Computed values

## Na2CuAlSb2 (space group Ibam)
r²SCAN+rVV10 results
V/N: 23 Å³/atom

## BaTi2O5 (space group Cmmm)
r2SCAN meta-GGA results
V/N: 12 Å³/atom
observed: BaTi2O5 (C2): volume 12.70 Å³/atom (293 K, diffraction)

## KBrO3 (space group R3m)
r2SCAN meta-GGA results
V/N: 17 Å³/atom
observed: volume 16.95 Å³/atom (diffraction)

## Na2ZnGeSe4 (space group Pc)
r²SCAN+rVV10 results
V/N: 25 Å³/atom